Computed values

[WC] diamond (C): volume = 5.6 Å³ per atom [experiment: volume = 5.67 Å³/atom (313 K, diffraction)]
[r2SCAN] Y3Sc3FeP2 (space group Amm2): volume = 21.1 Å³ per atom
[MACE-MPA-0+D3(BJ) (machine-learned potential)] GaAl3As3Sb (space group Cm): volume = 24.0 Å³ per atom
[PET-OMAD-S (machine-learned potential)] InGaO3 (space group R-3): volume = 11.2 Å³ per atom [experiment: InGaO3 (P63/mmc): volume = 11.42 Å³/atom (diffraction)]